Crystal  Space group  Case  Method  Remark  Result  experiment
L12 Cu3Al  #221  under 3 GPa  DFT (LDA)  without LO-TO splitting  highest Γ-point phonon frequency 321 cm⁻¹  -
CdHg2SeTe2  I-4m2  -  DFT (LDA)  -  lowest zone-centre optic mode frequency (negative when imaginary) 24.04 cm⁻¹  -
Cd3Zn2SSe4  #44  +1.5% equibiaxial strain in (001)  vdW-DF2  -  E_strain 1.855 meV/atom; avg. in-plane stress (+ = tension) 0.616 GPa  -
InGaAl3As5 (indium gallium aluminum arsenide)  #44  -  DFT (LDA)  -  atomic volume 23.2 Å3/atom  -
ZrCoSi (zirconium cobalt silicide)  #129  -  OFR2  -  mean density of states in a window of roughly ±0.4 eV centred on EF 0.701 states/eV per atom  -
RbAu3Si (rubidium gold silicide)  #160  +1.5% equibiaxial strain in (11-20)  DFT (LDA)  -  computed Eg 0.00 eV  -
In8PAs6Sb  #160  -  PET-OMat-S (machine-learned potential)  -  bulk modulus B 47 GPa  -
CsAgC2 (cesium silver carbide)  #123  -  r2SCAN+rVV10  doubtful  orientationally averaged effective hole mass (harmonic average) 0.836 mₑ  -
fcc gold  -  -1.5% [001] uniaxial strain  r2SCAN+SOC  -  computed Eg 0.00 eV  unstrained Au (Fm-3m): band gap = 0 eV (a metal, no gap)
AlB4N5  #119  +2% [110] uniaxial strain  DFT-PBEsol  -  E_strain 4.166 meV/atom; axial stress under uniaxial loading (tensile positive) 10.35 GPa  -
cubic perovskite strontium ferrate(IV)  -  +1.5% equibiaxial strain in (110)  PBEsol+DMFT  -  largest persistent d-electron local moment in the paramagnet 3.724 Bohr magnetons; max. d-shell μ_inst 3.890 Bohr magnetons  -
karelianite (divanadium trioxide)  -  +2% equibiaxial strain in (11-20)  optB88-vdW  -  magnetic moment per atom 0.44 Bohr magnetons per atom  -
PdTl2F6  Fm-3m  -1.5% uniaxial strain along [110]  DFT-r2SCAN  -  E_strain 0.254 meV/atom; axial stress under uniaxial loading (tensile positive) -0.321 GPa  -
TiTa4NbC6 (titanium tantalum niobium carbide)  #156  -  rMS-RPBEl  -  atomic volume 11.0 Å3/atom  -
Cr3N2 (chromium nitride)  #166  -  LDA (VWN)  -  mean density of states in a window of roughly ±0.2 eV centred on EF 0.763 states/eV per atom  -
Hg2Mg2Se3Te  #160  -2% equibiaxial strain in (11-20)  DFT-r2SCAN  without LO-TO splitting  highest Γ-point phonon frequency 319 cm⁻¹  -